When Zr8Tc (C2/m) is calculated with r²SCAN, the mean atomic volume is 22.2 Å³ per atom. When Li2TiO3 (R-3c) is calculated with HSE, the formation enthalpy is -2.64 eV per atom. Measurements on Li2TiO3 (C2/c) find a formation enthalpy of -1671 kJ/mol (298.15 K, National Bureau of Standards selected value).